Computed values

MACE-MPA-0 (machine-learned potential) run on GaAlMg3S6 (R3m) (remark: without LO-TO splitting) finished: highest Γ-point phonon frequency = 423 1/cm
AM05 run on NaC2Se2 (C2/m) (remark: without LO-TO splitting) finished: highest Γ-point phonon frequency = 1419 1/cm
GGA-PBEsol run on Ag4PtPd4 (I4/mmm) (remark: without LO-TO splitting) finished: highest Γ-point phonon frequency = 186 1/cm
GGA-PBEsol run on ZnTi2N MAX phase, (0001) plane strained biaxially by +2%, remaining dimensions unchanged (remark: without LO-TO splitting) finished: highest Γ-point phonon frequency = 599 1/cm
r²SCAN run on Rb2SeCl4IBr (I4mm) (remark: without LO-TO splitting) finished: highest Γ-point phonon frequency = 264 1/cm
SevenNet-0 (machine-learned potential) run on Ti3Zn2Si (P4/mmm) (remark: without LO-TO splitting) finished: highest Γ-point phonon frequency = 432 1/cm
GGA-PBEsol run on Cu3Au-type Mn3Ge, uniaxial strain ∥ [001]: +1.2% (remark: without LO-TO splitting) finished: highest Γ-point phonon frequency = 307 1/cm
r²SCAN run on Na2HgCl4 (Cmmm) (remark: without LO-TO splitting) finished: highest Γ-point phonon frequency = 209 1/cm
PET-OMat-S (machine-learned potential) run on InGa3Sb2As2 (P3m1) (remark: without LO-TO splitting) finished: highest Γ-point phonon frequency = 236 1/cm
GGA-PBEsol run on SnZnCu2S2Te2 (Fmm2), at 8 GPa (remark: without LO-TO splitting) finished: highest Γ-point phonon frequency = 342 1/cm
vdW-DF2 run on PdSnSe4 (C2/m) (remark: without LO-TO splitting) finished: highest Γ-point phonon frequency = 208 1/cm
GGA-PBEsol run on SiGe (P3m1) (remark: without LO-TO splitting) finished: highest Γ-point phonon frequency = 462 1/cm; vs lab value: Si0.5Ge0.5 (diamond-type random alloy, Fd-3m): highest zone-centre phonon = 490 cm⁻¹ (film, 300 K, Raman scattering)
HSE run on rutile iridium dioxide, uniaxial strain ∥ [100]: +2% (remark: without LO-TO splitting) finished: highest Γ-point phonon frequency = 765 1/cm; vs lab value: unstrained IrO2 (rutile, P42/mnm): highest zone-centre phonon = 752 cm⁻¹ (A1g, highest of Raman-active modes only, Raman scattering)
r²SCAN run on Ca2CuGa (Fm-3m) (remark: without LO-TO splitting) finished: highest Γ-point phonon frequency = 204 1/cm
SevenNet-0 (machine-learned potential) run on La5TiIn2N2 (I4/mmm) (remark: without LO-TO splitting) finished: highest Γ-point phonon frequency = 385 1/cm
GGA-PBEsol run on Cu2InAlSe4 (I-4) (remark: without LO-TO splitting) finished: highest Γ-point phonon frequency = 338 1/cm